compound; space group; case; experimental value; theory; result
TaZr₄C₅; I4/mmm, No. 139; under uniaxial strain of -0.8% in the [100] direction; -; SevenNet-0 (machine-learned potential); "elastic strain energy 0.857 meV atom⁻¹; uniaxial stress (tension positive) -2.688 GPa"
Ni₃PtGe₂Si₂; Pm, No. 6; under biaxial strain of -0.75% in the (001) plane; -; SevenNet-l3i5 (machine-learned potential); V/N 14 A^3/atom
Ti2PtAl5; P2; -; -; DFT-PBEsol; "crystal density 5.692 g/cm³; mean nearest-neighbour distance 2.717 Å; a-axis length 4.813 Å; lattice parameter b 5.585 Å; unit-cell edge length c 4.857 Å; conventional unit cell angle β 108.0 deg"
BaSrTi₂O₆ (BST50); P4mm, No. 99; under biaxial strain of +3% in the (001) plane; BaSrTi2O6 (alloy, Pm-3m): smallest direct gap 3.96 eV (film, optical transmittance); PBE0; calculated smallest direct gap 4.118 eV